Calculated properties

Q: What does r2SCAN+rVV10 give for HfTi2O6 [Cm]?
A: The reciprocal of the direction-averaged inverse hole effective mass is 1.592 mₑ.

Q: What does HSEsol give for Pt2Cu5Ni [I4/mmm] (under biaxial strain of -2% in the (100) plane)?
A: The V/N is 12 Å^3/atom.

Q: What does DFT-HSE06 give for Li3AgCl4 [R3m] (remark: without LO-TO splitting)?
A: The maximum zone-center phonon frequency (no LO-TO splitting) is 408 cm^-1.

Q: What does r2SCAN+D3(BJ) give for KH4WNS4 [I-4] (remark: without LO-TO splitting)?
A: The maximum zone-center phonon frequency (no LO-TO splitting) is 3215 cm^-1.

Q: What does PET-OMAD-S (machine-learned potential) give for Hf5ZrAs8 [I-4]?
A: The bulk modulus B0 is 121 GPa.

Task: estimate the DFT-PBEsol result for In2SnSe [I-42d].
Answer: E_form -0.2 eV atom⁻¹

Q: What does DFT-r2SCAN give for HfRuCoGa [F-43m]?
A: The E_form is -0.5 eV atom⁻¹.

Task: estimate the MACE-MPA-0 (machine-learned potential) result for Y2ZrAs3 [I4/mmm].
Answer: C44 46.18 GPa, VRH Poisson's ratio 0.226, speed of sound (longitudinal, polycrystalline) 5.311 km/s, polycrystalline transverse sound velocity 3.162 km/s and ΘD (elastic) 365.9 K

Task: estimate the MS-B86bl result for LiNbRhIn [F-43m].
Answer: E_form -0.4 eV atom⁻¹

Q: What does WC give for cubic antiperovskite Na3OI?
A: The V/N is 21 Å^3/atom.

Q: What does DFT-r2SCAN give for Ta2NbRu6Pt3 [C2/m]?
A: The near-Fermi-level density of states (DOS, window half-width ≈ 0.4 eV) is 0.681 states/eV per atom, the largest normal-mode wavenumber at the simulation cell's Brillouin-zone center is 235.7 cm^-1 and the mixing enthalpy with respect to P4/mmm NbRu2Pt and P4/mmm TaRu2Pt is -0.081 meV per atom.

Q: What does DFT-PBEsol give for BaCdCu [P-6m2]?
A: The electron-phonon resistivity at 300 K is 22 micro-ohm cm.

Task: estimate the DFT-PBEsol result for Sc3Al [Pm-3m].
Answer: V/N 21 Å^3/atom

Q: What does SevenNet-0+D3(BJ) (machine-learned potential) give for CsNdO2 [R-3m]?
A: The V/N is 20 Å^3/atom.
Experimentally, CsNdO2 (P63/mmc) has a volume of 20.03 Å³/atom (diffraction).

Task: estimate the HSE12s result for AlB2-type ScB2 (under biaxial strain of -0.8% in the (0001) plane).
Answer: V/N 10 Å^3/atom
Experimentally, unstrained ScB2 (P6/mmm) has a volume of 10.08 Å³/atom (diffraction).

Task: estimate the MACE-MPA-0+D3(BJ) (machine-learned potential) result for Na2SnGeBr6 [R3].
Answer: C44 10.33 GPa, VRH Poisson's ratio 0.363, speed of sound (longitudinal, polycrystalline) 2.949 km/s, polycrystalline transverse sound velocity 1.367 km/s and ΘD (elastic) 146.6 K